Calculated properties

Formula & Symmetry & System & Theory & Remark & Result & observed \\
\hline
Ti$_{3}$Ta$_{3}$Ge$_{4}$ & No. 5 & Si incorporated on the Ge sublattice (site 2 of 3), 1 out of 12 & PBEsol & - & density of states within about 0.4 eV of the Fermi level 0.392 states/eV per atom & - \\
PdAu$_{3}$In & No. 63 & - & PBEsol & without LO-TO splitting & highest zone-center phonon frequency 161 cm⁻¹ & - \\
La$_{4}$SbN$_{2}$ & No. 11 & neutral La-site vacancy (16-fold site), 28-atom supercell, elemental reference states & HSE06 & doubtful: it includes the strain energy of another functional's geometry & formation energy 2.11 eV & - \\
Ta$_{2}$AuAl & No. 123 & - & r2SCAN-L & - & density of states within about 0.4 eV of the Fermi level 0.541 states/eV per atom & - \\
2H-AgAlO$_{2}$ & - & vanadium incorporated on the Al sublattice, 1 out of 8 & OFR2 & - & net spin moment of the cell 1.991 μB; largest spin moment on one atom 1.734 μB & - \\
Sc$_{2}$Zr$_{2}$BiAs & No. 107 & - & r2SCAN & - & lattice constant a 4.094 Å; lattice constant c 15.79 Å & - \\
Pd3Te2 & - & (010) film, about 11 Å thick & r2SCAN & - & calculated band gap 0.00 eV & - \\
Sr$_{2}$SiS$_{4}$ & No. 11 & O incorporated on the S sublattice (site 2 of 3), 1 out of 16 & r2SCAN0 & - & calculated widest gap near the Fermi level 5.101 eV; calculated gap between filled and empty levels 5.101 eV & undoped Sr2SiS4 (monoclinic P21/m): band gap = 4.35 eV (powder, diffuse reflectance) \\
Ti$_{7}$VC$_{4}$ & No. 160 & Zr incorporated on the Ti sublattice (site 2 of 3), 14.3% Zr-doped & r2SCAN & - & density of states within about 0.4 eV of the Fermi level 0.599 states/eV per atom & - \\
β-ZnP$_{2}$ & - & Au incorporated on the P sublattice (site 4 of 4), 1 out of 16 & HSE06 & doubtful: it includes the strain energy of another functional's geometry & substitution energy 1.72 eV & - \\
TlSn2Br5 & Fmmm & In substituting for Sn, 1 in 8 & AM05 & - & calculated widest gap near the Fermi level 1.367 eV; calculated gap between filled and empty levels 0.168 eV & - \\
Ba$_{4}$SnPbBi$_{5}$ & No. 6 & - & LDA & - & density of states within about 0.4 eV of the Fermi level 0.469 states/eV per atom; energy of mixing from Ba4Sn2Bi5 and Ba4Pb2Bi5 in the P2/m structure 0.753 meV/atom & - \\
Mo$_{2}$VO$_{6}$ & No. 136 & (001) surface plane, 12.5 Å thick film & r2SCAN & doubtful: the cell's symmetry or starting geometry may have kept it from a lower structure & surface energy 1.51 J/m² & - \\
KZnP & No. 194 & Se incorporated on the P sublattice, 1 out of 8 & GAM & doubtful & net spin moment of the cell 0.316 μB; largest spin moment on one atom 0.005 μB & - \\
Al$_{5}$P$_{4}$Sb & No. 82 & neutral Al-on-Sb antisite, 40-atom supercell, elemental reference states & r2SCAN & - & formation energy 3.27 eV & - \\
Pd$_{3}$S$_{2}$ & No. 155 & (10$\bar{1}$1) surface plane, 17.5 Å thick film & TM & - & density of states within about 0.2 eV of the Fermi level 0.409 states/eV per atom & - \\
LaOH & No. 166 & (11$\bar{2}$0) surface plane, 4.0 Å thick film & PBEsol & - & ionization potential 4.48 eV & - \\
orthorhombic Ba$_{2}$SiO$_{4}$ & No. 62 & Bi incorporated on the Si sublattice, 1 out of 4 & DD-RSH-CAM & - & calculated gap between filled and empty levels 3.858 eV; net spin moment of the cell 1 μB; largest spin moment on one atom 0.373 μB & - \\
Ba$_{2}$Ag & - & slab cut parallel to the (100) plane, ~12 Å thick, outermost Ag replaced by Cd & PBEsol & - & mean distance to the nearest neighbour 3.415 Å; height between the outermost atoms 10.15 Å; distance from a replaced site to the nearest atom of the rest of the film 3.514 Å & - \\
Pd$_{2}$B & No. 58 & (010) surface plane, 10.2 Å thick film & r2SCAN+SOC & doubtful: it includes the strain energy of another functional's geometry & surface energy 1.71 J/m² & - \\
HfCrAs & No. 189 & - & PBEsol & - & volume 15.0 Å³ per atom & - \\
Li$_{2}$TlAsS$_{4}$ & No. 121 & - & r2SCAN+SOC & - & mean electron effective mass 0.89 electron masses & - \\
Sr$_{3}$Au$_{2}$Sn$_{2}$ & No. 12 & (001) surface plane, 15.1 Å thick film & optPBE-vdW & - & density of states within about 0.2 eV of the Fermi level 0.831 states/eV per atom & - \\
Cs$_{2}$Pd$_{2}$CoS$_{4}$ & No. 69 & neutral Cs-site vacancy, supercell of 36 atoms & HSE06 & doubtful & calculated widest gap near the Fermi level 1.358 eV & - \\